Mo₂La₂O₇ [I4₁/amd], sulfur-on-oxygen substitution (next to 4 La), 1 in 28
functional: DFT-HSE06
spin polarization P close to the Fermi level: 100 %
cell spin magnetic moment: 16 Bohr magnetons

Pd₇MgSb₂As₂ [C2/m], phosphorus-on-arsenic substitution, 1 in 8
functional: PET-OMAD-S (machine-learned potential)
substitutional energy: -0.40 eV

CsMgBi [P4/nmm], (100) surface, 7.5 Å film
functional: BLYP+D3(BJ)
valence band maximum below the vacuum level: 2.59 eV

RhTeBr [P3m1], isolated sheet, 1 layer
functional: r2SCAN+D3(BJ)
⟨dNN⟩: 2.598 Å
thickness t measured between outermost atomic centres: 2.948 Å
lattice parameter along the a axis: 3.735 Å

Pb3Se2Te [P2/m], neutral Se vacancy (site 3 of 3), 24-atom cell, from the pure elements
functional: DFT-PBEsol
formation enthalpy: 2.09 eV

Pt₃TeS₄Se [R3], isolated sheet, 2 layers
functional: r2SCAN+rVV10
remark: doubtful
valence band maximum below the vacuum level: 4.85 eV

BaAu2Ga2 [I4/mmm]
functional: DFT-HSE06
density of electronic states g(E) within roughly 0.4 eV on either side of the Fermi level: 0.448 states/eV per atom

ZrHf₂N [Cmmm]
functional: r2SCAN+SOC
formation energy: -1.05 eV/atom

magnesium aluminate spinel [Fd3̄m], iron-on-aluminum substitution, 1 in 16
functional: DFT-HSE06
theoretical widest band gap in the vicinity of the Fermi level: 2.758 eV
theoretical energy of the lowest unoccupied state relative to the highest occupied state: 2.758 eV
cell spin magnetic moment: 1 Bohr magnetons
highest spin magnetic moment among all atomic sites: 1.055 Bohr magnetons

γ-lithium iron(III) oxide
functional: DFT-r2SCAN
lattice parameter along the a axis: 4.076 Å
lattice parameter c: 8.554 Å
mass per unit volume: 4.431 g/cm3
⟨dNN⟩: 2.024 Å
minimum interatomic distance: 2.018 Å
experiment: a = 4.047, c = 8.746 Å (powder, 295 K, time-of-flight neutron diffraction); LiFeO2 (cubic, Fm-3m): density = 4.368 g/cm³ (single crystal)

Cd3Se2Te [Fdd2], (010) surface, 6.6 Å film
functional: DFT-r2SCAN
electron affinity χ: 3.87 eV

Sn₆Rh₄La [I4̄2m], lead-on-tin substitution (site 1 of 2), 1 in 18
functional: mTASK
density of electronic states g(E) within roughly 0.4 eV on either side of the Fermi level: 0.357 states/eV per atom